| Compound | Symmetry | System | expt. | Method | Remark | Theoretical band gap [eV] |
|---|---|---|---|---|---|---|
| Ge3SiO8 | Cmmm | - | - | DFT-HSE06 | - | 4.3 |
| lithium indium ditelluride (LiInTe₂) | R3m | - | LiInTe2 (chalcopyrite, I-42d): band gap = 1.46 eV | DFT-r2SCAN | - | 0.4 |
| AlB7P8 | Pmm2 | at 1 GPa | - | rev-vdW-DF2 | doubtful: the gap is so narrow that the bands may be crossed or inverted | 0.1 |
| SnSrSe₃ | Pnma | - | - | DFT (LDA) | - | 0.3 |
| scandium sesquioxide (Sc₂O₃) | R3m | - | Sc2O3 (Ia-3): band gap = 5.9 eV (single crystal) | DFT-r2SCAN | - | 3.4 |
| Be₄TeO₇ | F4̄3m | - | - | PBEsol+D3 | - | 1.4 |
| magnesium ditantalate (MgTa₂O₆) | P4₂/mnm | ε_[001] = +0.8%, uniaxial | MgTa2O6 (P42/mnm): optical gap = 4.28 eV (at an unstated temperature, from the absorption edge in transmission, on a single crystal) | HSE06@PBE | - | 4.8 |
| WRuO₅ | Amm2 | +1.5% (100) biaxial strain | - | WC | - | 0.0 |
| AlGaInSb₃ | Cm | - | - | HSE06@PBE | - | 0.9 |
| ordered PtPdGe₀.₅Si₁.₅ | Pm | - | - | revPBE | - | 0.0 |
| alpha-caesium antimony chloride | P321 | - | optical gap = 2.96 eV (powder, diffuse reflectance) | DFT-PBE | - | 2.4 |
| carbon dioxide (CO₂) | Ima2 | - | - | DFT-PBE | - | 7.1 |
| CuAu-ordered GaP₀.₅As₀.₅ | - | - | GaP0.5As0.5 (alloy, F-43m): band gap = 2.0 eV (300 K) | DFT (LDA) | - | 1.1 |
| dimagnesium silicate (Mg₂SiO₄) | P3̄m1 | - | Mg2SiO4 (forsterite, Pnma): band gap = 8.7 eV (300 K, normal-incidence specular reflectance) | HSE06@PBE | - | 6.6 |
| WSnTe₄ | P2/m | - | - | DFT-r2SCAN | - | 0.0 |
| SiC | P21 | - | SiC (6H): band gap = 3.03 eV (indirect; same value listed for 0 K and room temperature) | DFT-PBEsol | - | 0.0 |